First-principles data

Crystal  Symmetry  System  Theory  Remark  Result  measured
zircon-type ScPO4  -  -  DFT (PBEsol)  -  Voigt–Reuss–Hill shear modulus 84.96 GPa; E_Hill 217.9 GPa; elastic modulus C11 291.5 GPa; elastic modulus C12 44.29 GPa; elastic modulus C13 120.2 GPa  -
LaSnPb2  #123  -  DFT (PBE)  -  bulk modulus 50 GPa  -
Mg6SbAs3  Cm  -  DFT (PBEsol)  -  Sb–neighbour distance averaged over the 7 closest atoms 2.881 Å; As–neighbour distance averaged over the 7 closest atoms 2.782 Å  -
CaMgS2  #123  -  PBEsol+D3(BJ)  -  mean atomic volume 20 Å^3/atom  -
zinc blende ZnS  #216  biaxial ε∥ = +1.2%, (001) plane  DFT-LDA  -  ΔE vs. the undeformed cell 1.678 meV per atom; mean in-plane normal stress in the tension-positive convention 1.183 GPa  -
KZnAs  #194  -  PET-OMAD-S (machine-learned potential)  without LO-TO splitting  highest phonon wavenumber at q = 0 (without LO–TO splitting) 242 cm⁻¹  -
NbWAlC  P63mc  -  r2SCAN meta-GGA  -  ρ(300 K) 19 μΩ-cm  -
ZnSe  -  biaxial ε∥ = -1.5%, (001) plane  AM05  -  electron effective mass 0.10 mₑ  unstrained ZnSe (cubic, F-43m): electron mass = 0.16 m_e
RbInSe2  #166  -  DFT (PBEsol)  -  hole conductivity effective mass (directional harmonic mean) 0.527 mₑ; Voigt–Reuss–Hill shear modulus 19.19 GPa; E_Hill 49.47 GPa; elastic modulus C11 64.97 GPa; elastic modulus C12 29.90 GPa  -
α-LiAlO2  -  under an applied pressure of 3 GPa  DFT (PBEsol)  -  mean atomic volume 8 Å^3/atom  LiAlO2 (P41212) at ambient pressure: volume = 10.43 Å³/atom (345 K, diffraction)
TcSi  P213  -  DFT (PBEsol)  -  polycrystalline Poisson's ratio ν (Hill average) 0.301; longitudinal wave velocity of the polycrystalline aggregate 7.106 km s⁻¹; S-wave velocity of the polycrystalline material 3.794 km s⁻¹; Debye temperature ΘD from the average sound velocity 533.7 K  -
RuIrAgCu  #156  -  r2SCAN meta-GGA  -  mean ρ0 × λ over crystal directions 7.300 10⁻¹⁶ Ω m²; basal-plane resistivity scaling figure of merit (ρ0λ) 5.876 10⁻¹⁶ Ω m²; product of resistivity and electron mean free path along the c direction 14.16 10⁻¹⁶ Ω m²; polycrystalline Poisson's ratio ν (Hill average) 0.323; longitudinal wave velocity of the polycrystalline aggregate 4.819 km s⁻¹; S-wave velocity of the polycrystalline material 2.462 km s⁻¹  -